Simulation summary

TiZr2TaSi4 (space group No. 25) by PET-OMAD-S (machine-learned potential) -> cell volume per atom 16 Å^3/atom
SrMn2O3 (space group No. 65) by DFT (PBEsol) -> cell volume per atom 13 Å^3/atom
hcp tantalum metal (space group No. 194) by DFT (PBEsol) -> cell volume per atom 18 Å^3/atom; vs experiment: Ta (P-421m): volume 18.41 Å³/atom (diffraction)
zinc blende boron phosphide, ε_biax = -3% in the (111) plane by r2SCAN meta-GGA -> cell volume per atom 11 Å^3/atom; vs experiment: unstrained BP (F-43m): volume 11.68 Å³/atom (diffraction)
HfNiGe (space group No. 216), ε_biax = -1% in the (001) plane by MACE-MPA-0+D3(BJ) (machine-learned potential) -> cell volume per atom 16 Å^3/atom
Cs2Sn2Cl3Br3 (space group No. 99) by PET-OMAD-S+D3(BJ) (machine-learned potential) -> cell volume per atom 34 Å^3/atom
Y8NiIn3 (space group No. 186) by DFT (PBE) -> cell volume per atom 28 Å^3/atom
HfZrTiN3 (space group P3m1), -1.2% biaxial strain in the (0001) plane by PET-MAD-S 1.6 (machine-learned potential) -> cell volume per atom 11 Å^3/atom
HgZn2Se3 (space group No. 71), at a pressure of 2.5 GPa by PET-OMAD-S (machine-learned potential) -> cell volume per atom 19 Å^3/atom
GeSi5C5Sn (space group No. 6), ε_biax = -2% in the (001) plane by DFT (PBEsol) -> cell volume per atom 12 Å^3/atom
CsCdN3O6 (space group R3) by DFT (PBEsol) -> cell volume per atom 15 Å^3/atom; vs experiment: volume 14.77 Å³/atom (diffraction)
LiNbO3-type zinc metastannate by PET-OMat-S (machine-learned potential) -> cell volume per atom 12 Å^3/atom
rhombohedral barium titanium oxide, at a pressure of 4 GPa by rigid-ion Morse (force field) (remark: doubtful) -> cell volume per atom 13 Å^3/atom; vs experiment: BaTiO3 (R3m) at ambient pressure: volume 12.84 Å³/atom (diffraction)
W4Se7Te (space group No. 156) by PET-MAD-S 1.6+D3(BJ) (machine-learned potential) -> cell volume per atom 21 Å^3/atom
TiIrCo2 (space group No. 123), ε_biax = +1% in the (110) plane by r2SCAN meta-GGA -> cell volume per atom 12 Å^3/atom
B2 ScCu by DFT (PBEsol) -> cell volume per atom 16 Å^3/atom; vs experiment: volume 17.26 Å³/atom (diffraction)
cementite-type nickel carbide, uniaxial strain ε = +1.2% along [001] by PET-MAD-S 1.6 (machine-learned potential) -> cell volume per atom 9 Å^3/atom
Ce2CdHgO6 (space group No. 155) by DFT (PBEsol) -> cell volume per atom 15 Å^3/atom
Si3As4 (space group No. 220) by DFT (PBE) -> cell volume per atom 22 Å^3/atom
Sn2GeSi5 (space group Cm), -2% uniaxial strain along [100] by DFT (PBE) -> cell volume per atom 24 Å^3/atom
SnSiO4 (space group No. 9), uniaxial strain ε = +1.2% along [010] by DFT (PBEsol) -> cell volume per atom 17 Å^3/atom
W2GeSiO8 (space group No. 35) by MACE-MPA-0 (machine-learned potential) -> cell volume per atom 11 Å^3/atom
Sr2Mn2O5 (space group Pbam) by r2SCAN meta-GGA (remark: not the ground state) -> cell volume per atom 13 Å^3/atom; vs experiment: volume 12.58 Å³/atom (diffraction)
In2BSbAs2 (space group No. 44) by DFT (PBEsol) -> cell volume per atom 24 Å^3/atom